formula & symmetry & case & method & remark & result & observed \\
\hline
PbCd4S5 & C2/m & - & DFT-r2SCAN & - & conduction-band effective mass 0.31 m_e & - \\
rhombohedral In₃GaP₄ & No. 160 & uniaxial [0001] strain of +2% & DFT-PBE & - & calculated smallest valence-to-conduction band gap at the same k-point 0.285 eV & In0.75Ga0.25P (P63mc): band gap 1.6 eV (nanostructure, 10 K, photoluminescence assigned to band-to-band emission) \\
Ni3Fe & R-3m & +2% uniaxial strain along [11-20] & MACE-MPA-0 (machine-learned potential) & - & ΔE vs. the undeformed cell 2.797 meV atom⁻¹; uniaxial stress (+ tensile, − compressive) 3.821 GPa & - \\
monoclinic lutetium orthotantalate (LuTaO₄) & No. 5 & - & MACE-MPA-0 (machine-learned potential) & - & bulk modulus 142 GPa & - \\
cubic Sc₃SnGe & No. 221 & - & AM05 & - & atomic volume 24 Å3/atom & - \\
trigonal Cd₂STe & No. 156 & biaxially strained by +3% in the (0001) plane & PBE+D4 & without LO-TO splitting & highest Γ-point phonon frequency 249 cm⁻¹ & - \\
rhombohedral Li₂NbAsO₆ & No. 146 & - & DFT-PBE & - & bulk modulus 85 GPa & - \\
pyrite-type ZnSe2 & Pa-3 & - & DFT-HSE06 & - & calculated band gap Eg 1.7 eV & - \\
orthorhombic MgZnO₂ & No. 31 & [001] axis strained by +3%, remaining dimensions unchanged & rigid-ion Morse (force field) & - & ΔE vs. the undeformed cell 4.981 meV atom⁻¹; uniaxial stress (+ tensile, − compressive) 4.556 GPa & - \\
tetragonal TaNbN₂ & No. 123 & - & DFT-r2SCAN & doubtful & D(E) averaged from about 0.2 eV below to about 0.2 eV above EF 0.438 states/eV per atom; ⟨vF⟩ 8.309 10⁵ m/s & - \\
trigonal Cs₂TlPb₃I₉ & No. 164 & - & DFT-PBE & - & ρ 4.774 g/cm3; average nearest-neighbour interatomic distance 3.398 Å; lattice parameter a 9.009 Å; length of lattice vector c 11.06 Å; ⟨dNN⟩ (Tl site, 12-fold coordination) 4.439 Å & - \\
Sr2CuCoO6 & P4/mmm & -1% uniaxial strain along [100] & DFT-PBEsol & - & atomic volume 11 Å3/atom & - \\